Calculations on rutile GeO₂ [P4₂/mnm] with rigid-ion Morse (force field) (remark: without LO-TO splitting) yield a highest-frequency Γ mode without LO–TO splitting of 974 cm^-1. When GeO2 (P42/mnm) is measured, the highest zone-centre phonon is 870 cm⁻¹ (rutile, single crystal, B2g, Raman). Calculations on rhombohedral PdY₂Te [R3̄m] with PBEsol yield an E_form of -1.05 eV atom⁻¹. Calculations on trigonal ZnMg₃O₄ [P3m1] with rMS-RPBEl yield an average volume per atom of 12.3 Å^3/atom. With HSE06, we obtain for trigonal Al₅ScN₆ [P31m] an electron effective mass of 0.90 m0. With MS-PBEl, we obtain for Ta4C3Si [Pmm2] an E_form of -0.01 eV atom⁻¹. Calculations on W3Ge4 [I4/mmm] with PBEsol yield a compression modulus of 209 GPa. Calculations on trigonal In₃PSb₂ [P3m1] with OFR2 yield an E_form of -0.18 eV atom⁻¹. Calculations on δ′-NbN [P6₃/mmc] with r²SCAN yield a density of electronic states g(E) within roughly 0.2 eV on either side of the Fermi level of 0.183 states/eV per atom, a ⟨vF⟩ of 4.490 10⁵ m/s, a Drude plasma energy ħω_p averaged over directions of 3.065 eV, an intraband plasma energy for polarisation parallel to the basal plane of 2.881 eV, an intraband plasma frequency ωp (E ∥ c) of 3.405 eV and a ρ × λ (directional average) of 25.44 10⁻¹⁶ Ω m². In the lab, NbN (Fm-3m) shows a plasma energy of 7.17 eV (film, 295 K, Drude-Lorentz fit to published optical spectra), a plasma energy of 10.6 eV (film, ellipsometry) and a plasma energy of 8.89 eV (film, Drude-Lorentz fit to a published dielectric function). Calculations on tetragonal Mn₂ScSi₂ [I4/mmm] (lattice parameters set to ErMn₂Si₂ values) with PBEsol yield a magnetic moment per atom of 0.70 μB per atom. With HSEsol, we obtain for hexagonal Zn₂Ag₃La [P6/mmm] a computed electronic band gap of 0.00 eV. Calculations on tetragonal CdAu₂SiTe₄ [I4̄2m] with PET-OMat-S (machine-learned potential) yield an average volume per atom of 31.9 Å^3/atom. Calculations on trigonal NbSn₃S₂Se₃ [P3m1] with r²SCAN (remark: doubtful: it includes the strain energy of another functional's geometry) yield an E_form of -0.39 eV atom⁻¹. With PBEsol on HSE06 bands+SOC, we obtain for sphalerite-type CdSe an orientation-averaged electron mobility at 300 K of 754.4 cm²/(V s), an electron mobility μe in the loading direction at T = 300 K of 754.4 cm²/(V s), an electron mobility μe at 300 K averaged over directions normal to the stress axis of 754.4 cm²/(V s), an isotropically averaged hole mobility (T = 300 K) of 47.25 cm²/(V s), a hole mobility parallel to the applied stress at 300 K of 47.25 cm²/(V s) and an average hole mobility perpendicular to the stress at 300 K of 47.25 cm²/(V s). In the lab, it shows an electron mobility of 500 cm²/(V s) (β, single crystal, 300 K, largest measured, nearly pure) and a hole mobility of 10 cm²/(V s) (zincblende, intrinsic). Calculations on MgAgSe2O6 [C2/m] (+1.2% uniaxial strain along [100]) with SCAN yield a density of electronic states g(E) within roughly 0.2 eV on either side of the Fermi level of 0.234 states/eV per atom. With PBEsol, we obtain for tetragonal LuBaO₂Cl [P4mm] a Hill-averaged shear modulus GH of 22.07 GPa, a Young's modulus E in the Hill approximation of 58.04 GPa, an elastic tensor component C11 of 106.6 GPa, an elastic tensor component C12 of 55.52 GPa and an elastic tensor component C13 of 38.28 GPa. With HSE06, we obtain for orthorhombic MgBa₂S₃ [Immm] a computed electronic band gap of 3.08 eV.